Ga<sub>4</sub>SeS<sub>3</sub> (Pm) by GW (G0W0 from PBE) => calculated smallest direct gap 2.872 eV
AlBNP (P-6m2), +1.5% biaxial strain in the (0001) plane, other dimensions held by HSE06@PBE => calculated band gap 1.28 eV
Cd2SSe (P4/mmm), +1.6% uniaxial strain along [001] by r2SCAN+D4 (remark: without LO-TO splitting) => highest zone-center phonon frequency 192 cm⁻¹
AgHoTe<sub>2</sub> (I4<sub>1</sub>/amd) by GGA-PBEsol => density 7.903 g/cm³, mean distance to the nearest neighbour 3.008 Å, lattice constant a 6.016 Å, lattice constant c 12.26 Å, mean distance from the Te site to its 6 nearest neighbours 3.027 Å [observed: AgHoTe2 (tetragonal, AgGdTe2 type): density 7.6 g/cm³ (X-ray)]
wurtzite AlSb, lattice fixed to that of GaSb by PBE0 => calculated band gap 2.29 eV [observed: unstrained AlSb (F-43m): band gap 1.6 eV]
Ti<sub>3</sub>HfSi<sub>4</sub> (Pmmm), under biaxial strain of +0.5% in the (010) plane by GGA-PBEsol => longest distance from Hf to its first shell of neighbours 2.883 Å, strain normal to the (010) plane -0.669 %
GaAs (P6<sub>3</sub>/mmc) by GFN1-xTB (tight binding) => bulk modulus 65 GPa [observed: GaAs (cubic, F-43m): bulk modulus 75 GPa]
TaNb2N3 (Cm), -0.8% biaxial strain in the (001) plane by r²SCAN => longest distance from Nb to its first shell of neighbours 2.255 Å, strain normal to the (001) plane 0.477 %
Nb<sub>3</sub>CO<sub>2</sub> (P-3m1) by MACE-MPA-0 (machine-learned potential) => volume 11.9 Å³ per atom
Li2TaNbO6 (R-3), +1% biaxial strain in the (0001) plane by GGA-PBEsol => lattice constant a 5.213 Å, lattice constant c 13.63 Å, density 5.961 g/cm³, mean distance to the nearest neighbour 1.990 Å, shortest distance from Ta to its first shell of neighbours 1.986 Å, longest distance from Ta to its first shell of neighbours 1.986 Å
Nb2TiRuO8 (P2/m) by TPSS => net magnetic moment 0.04 μB per atom
ZnGeN<sub>2</sub> (R-3m) by PET-OMat-S (machine-learned potential) => volume 9.9 Å³ per atom [observed: ZnGeN2 (Pna21): volume 11.40 Å³/atom (diffraction)]
Pt2Ni2GeSi3 (Pm), +1.5% uniaxial strain along [100], other dimensions held by WC => calculated band gap 0.00 eV
Sn<sub>2</sub>Cu<sub>2</sub>Ag<sub>3</sub>Pd (Pm) by PET-OMat-S (machine-learned potential) (remark: without LO-TO splitting) => highest zone-center phonon frequency 173 cm⁻¹
Ti<sub>2</sub>HfPb<sub>3</sub>O<sub>9</sub> (P4/mmm) by MACE-MPA-0+D3(BJ) (machine-learned potential) => formation energy -2.58 eV per atom
WC (P6<sub>3</sub>mc) by TPSS => density of states within about 0.2 eV of the Fermi level 0.417 states/eV per atom
CaF2-type CoSi<sub>2</sub> by r²SCAN => volume 12.5 Å³ per atom [observed: volume 12.87 Å³/atom (diffraction)]
Ta6RuCo6Ga16 (Fm-3m) by GGA-PBE => net magnetic moment 0.00 μB per atom
Sr2InTaO6 (P4/mmm) by MACE-MPA-0 (machine-learned potential) => volume 14.2 Å³ per atom [observed: Sr2InTaO6 (C2/m): volume 13.61 Å³/atom (diffraction)]
rutile TiO<sub>2</sub> (P4<sub>2</sub>/mnm), under biaxial strain of +1.2% in the (001) plane by GGA-PBE => energy relative to the unstrained cell 3.038 meV/atom, mean in-plane stress, positive in tension 3.812 GPa
Ga<sub>3</sub>InN<sub>4</sub> (P3m1), -2.4% [0001] uniaxial strain, lateral dimensions fixed by GFN1-xTB (tight binding) => energy relative to the unstrained cell 4.828 meV/atom, uniaxial stress, positive in tension -4.730 GPa
SnSc<sub>2</sub>BaO<sub>6</sub> (P4/mmm) by PET-OMat-S (machine-learned potential) (remark: without LO-TO splitting) => highest zone-center phonon frequency 659 cm⁻¹
V<sub>2</sub>Co (Fm-3m) by SCAN => density of states within about 0.2 eV of the Fermi level 1.554 states/eV per atom, mean Fermi velocity 2.576 10⁵ m/s
Al<sub>5</sub>RuNi (R3m) by PET-OMat-S (machine-learned potential) => volume 14.7 Å³ per atom